Computed values

Cs₂FeBrF₆ (No. 139), uniaxial strain ∥ [110]: +1.2% by HSE12 → highest spin moment of any atom 4.363 Bohr magnetons
Nb₄Mn₃Fe (No. 47), ε_biax = -0.8% in the (010) plane by r²SCAN → density of states within about 0.2 eV of the Fermi energy 0.522 states/eV per atom, spin polarization ratio near the Fermi energy 42.56 %, highest spin moment of any atom 1.649 Bohr magnetons
Co₄NiCu (No. 156) by LDA → density of states within about 0.2 eV of the Fermi energy 0.976 states/eV per atom, spin polarization ratio near the Fermi energy -66.62 %, highest spin moment of any atom 1.625 Bohr magnetons
C₃H₆CrN₂O₆ (No. 11), ε_biax = -1.5% in the (001) plane by r²SCAN+rVV10 → maximum first-shell Cr–neighbour separation r_max 1.561 Å
TiPtCoCu (Pmmm) by MACE-MPA-0 (machine-learned potential) (remark: without LO-TO splitting) → maximum zone-center phonon frequency (no LO-TO splitting) 265 cm^-1
chalcopyrite ZnSnAs₂, ε_biax = +1.5% in the (001) plane by LDA → atomic volume 24.8 Å3/atom [observed: unstrained ZnSnAs2 (I-42d): volume 25.04 Å³/atom (diffraction)]
TiFe₃Al₂ (No. 123), (001) in-plane biaxial strain of -3.6%, no out-of-plane cell relaxation by AM05 → density of states within about 0.2 eV of the Fermi energy 0.934 states/eV per atom, spin polarization ratio near the Fermi energy -45.42 %, highest spin moment of any atom 0.822 Bohr magnetons
SrCa₆ (No. 148) by HSE06 → atomic volume 46.1 Å3/atom
In₃Se (No. 139) by HSE06 → atomic volume 26.7 Å3/atom
PtGe₆Se₃Te₄ (No. 160) by rev-vdW-DF2 → formation enthalpy -0.12 eV atom⁻¹
half-Heusler LiInGe by PBEsol → density of states within about 0.2 eV of the Fermi energy 0.041 states/eV per atom, arithmetic mean of the Voigt and Reuss shear moduli 36.86 GPa, Hill Young's modulus E_H 88.50 GPa, second-order elastic constant C11 91.63 GPa, second-order elastic constant C12 28.04 GPa, second-order elastic constant C44 40.69 GPa
1T-NbS₂ (No. 164), 2 GPa by r²SCAN+rVV10+SOC → density of states within about 0.2 eV of the Fermi energy 0.584 states/eV per atom, mean magnitude of the group velocity on the Fermi surface 4.615 10⁵ m/s
InMgTiCl6 (P312) by SevenNet-l3i5 (machine-learned potential) → arithmetic mean of the Voigt and Reuss shear moduli 7.62 GPa, Hill Young's modulus E_H 19.89 GPa, second-order elastic constant C11 37.40 GPa, second-order elastic constant C12 16.48 GPa, second-order elastic constant C13 10.34 GPa, second-order elastic constant C33 17.83 GPa
WCrPt₆ (No. 25) by PBEsol → calculated VBM–CBM gap 0.00 eV
LaIrGaSi (Cmcm) by MACE-MPA-0 (machine-learned potential) → bulk modulus B 85 GPa
Ga3B5N5P3 (P3m1) by r²SCAN+D3(BJ) → density of states within about 0.4 eV of the Fermi energy 0.264 states/eV per atom
Fe3IrSi4 (R3) by LDA → net magnetic moment μ 0.13 μ_B/atom
WPO5 (C2/c) by HSE06 → atomic volume 12.9 Å3/atom [observed: WPO5 (Pna21): volume 13.67 Å³/atom (diffraction)]
CaIn₂Te₄ (No. 97), ε_biax = -1.5% in the (001) plane by PBEsol → atomic volume 31.6 Å3/atom
RhAu₃Cu₄ (No. 139) by HISS → calculated VBM–CBM gap 0.00 eV
LaO₂ (No. 141) by MS1 (remark: doubtful: a missing or small moment may come from starting with too little spin, or none) → formation enthalpy -2.58 eV atom⁻¹
In3GaAl2As6 (Cm) by vdW-DF-cx → calculated VBM–CBM gap 0.31 eV
AlBiSe (No. 62) by PET-OMat-S (machine-learned potential) → bulk modulus B 18 GPa
Sb₃Te₃O (No. 176) by HSE06 (remark: doubtful) → density of states within about 0.4 eV of the Fermi energy 0.245 states/eV per atom